Simulation summary

* tetragonal MnFeNi$_{4}$Ga$_{2}$ (space group #123): vdW-DF-cx density of electronic states g(E) within roughly 0.4 eV on either side of the Fermi level 0.731 states/eV per atom, DOS spin polarization near E$_{F}$ -41.23 %, largest atomic spin magnetic moment 3.141 Bohr magnetons
* In2O, sheet, two layers, turned 180°, In over In: HSE06 hybrid DFT (remark: doubtful: this k-mesh is coarse for a metal) E$_{vac}$ − E$_{F}$ 4.22 eV
* MnFeIr4Co2 (space group Pmmm), 1 + 1 superlattice: vdW-DF-C09 magnetic moment 0.57 Bohr magnetons per atom
* Ir3PtNi2 (space group P3m1): HSE06 hybrid DFT computed bandgap energy 0.00 eV
* tetragonal In$_{2}$SeS (space group #129), periodic 2/2 multilayer: HSE06 hybrid DFT ΔH$_{f}$ -0.44 eV per atom
* rhombohedral NbVSe$_{4}$ (space group #160), periodic 1/1 multilayer: rev-vdW-DF2 density of electronic states g(E) within roughly 0.4 eV on either side of the Fermi level 0.541 states/eV per atom, DOS spin polarization near E$_{F}$ -15.70 %, largest atomic spin magnetic moment 0.709 Bohr magnetons
* tetragonal CaLaTeSe (space group #123), periodic 3/3 multilayer: DFT (PBEsol) average volume per atom 29.3 Å³/atom
* tetragonal Rb$_{2}$MnBr$_{4}$ (space group #139): PBEsol+SOC (remark: not the ground state) magnetic moment 0.71 Bohr magnetons per atom
* beta-HgS (space group F-43m): r2SCAN0 computed bandgap energy 1.25 eV [experiment: HgS (F-43m): optical gap = 0.54 eV (film, absorption edge from transmission and reflection)]
* Co2FeGa (space group Fm-3m): r2SCAN meta-GGA magnetic moment 1.29 Bohr magnetons per atom [experiment: saturation moment per atom = 1.26 μB]
* cobalt(II) selenide, ultrathin sheet, 2L, θ = 180°, Se atop Co: HSEsol density of electronic states g(E) within roughly 0.2 eV on either side of the Fermi level 0.508 states/eV per atom
* rutile niobium dioxide (space group #136): DFT (PBEsol) ΔH$_{f}$ -2.62 eV per atom [experiment: formation enthalpy = -797 kJ/mol, or -2.75 eV/atom (rutile type)]